Computed values

- TiCo2IrSi5 (space group P3m1), +1% biaxial strain in the (0001) plane: HSE06 electronic DOS in a window of about ±0.2 eV centered on the Fermi energy 0.347 states/eV per atom
- CoPdRu (space group P3m1, trigonal): PBEsol+SOC calculated bandgap energy 0.00 eV
- PtZn8 (space group I4/mmm, tetragonal): PET-OMAD-S (machine-learned potential) (remark: without LO-TO splitting) ω_max(Γ) 190 cm⁻¹
- C9H4ClN3S2 (space group P2_1/c, monoclinic): rVV10 electron band mass 5.12 m_e
- zinc tungsten oxide (space group P-1, triclinic): optPBE-vdW calculated bandgap energy 2.89 eV
- LiHF2 (space group R-3m): LDA average volume per atom 7.9 Å³ per atom
- HgPbSnTe3 (space group Imm2, orthorhombic): v2-sregTM electronic DOS in a window of about ±0.2 eV centered on the Fermi energy 0.347 states/eV per atom
- HgN3O6Tl (space group R3, rhombohedral): vdW-DF-cx (remark: doubtful: it includes the strain energy of another functional's geometry) enthalpy of formation -0.51 eV/atom
- La2LuSn2 (space group Immm), on the lattice of La2ScSn2: r2SCAN calculated bandgap energy 0.00 eV
- HfAg5 (space group P4/mmm): MACE-MPA-0 (machine-learned potential) lowest zone-center optical phonon frequency (negative if imaginary) 53.33 cm⁻¹
- LaTe2Tl (space group R-3m, rhombohedral): GW (G0W0@PBE) calculated bandgap energy 1.85 eV
- NbO5Ta (space group P4/nmm, tetragonal): PBEsol enthalpy of formation -2.79 eV/atom
- NiRhRu4 (space group P3m1, trigonal): HSE06 average volume per atom 12.9 Å³ per atom
- PbSTe2Zn2 (space group Imm2, orthorhombic): PET-OMat-S (machine-learned potential) lowest zone-center optical phonon frequency (negative if imaginary) 33.34 cm⁻¹
- AgGaS4Zn2 (space group Aem2, orthorhombic): r2SCAN electron band mass 0.18 m_e
- SrCl2 (space group P63/mmc): SCAN average volume per atom 24.9 Å³ per atom [measured: SrCl2 (Fm-3m): volume = 28.23 Å³/atom (diffraction)]
- Ta2O5 (space group P-1), on the lattice of V2O5: rev-vdW-DF2 calculated bandgap energy 2.99 eV [measured: unstrained Ta2O5 (phase not stated): band gap = 4.2 eV (300 K)]
- TaW2S2Se4 (space group P3m1), at 2 GPa: r2SCAN electronic DOS in a window of about ±0.2 eV centered on the Fermi energy 0.289 states/eV per atom
- AlRh2Ta (space group P4/mmm, tetragonal), -1% uniaxial strain along [110]: PBEsol average volume per atom 14.2 Å³ per atom
- GeSi7 (space group P-4m2): PBEsol calculated bandgap energy 0.41 eV
- Al5Pt2Ta (space group I4/mmm, tetragonal): EAM (force field) (remark: doubtful: it relaxed to a cell whose proportions differ from the given one's by over 8%) compression modulus 117 GPa
- AlCoCu (space group I4mm, tetragonal): PBEsol enthalpy of formation -0.21 eV/atom
- GeHfN2O (space group I4mm, tetragonal): r2SCAN C13 102.0 GPa, C33 318.8 GPa, C44 20.61 GPa, Voigt-Reuss-Hill Poisson ratio ν_VRH 0.393
- brannerite-type zinc metavanadate: r2SCAN average volume per atom 11.0 Å³ per atom [measured: ZnV2O6 (C2): volume = 11.07 Å³/atom (diffraction)]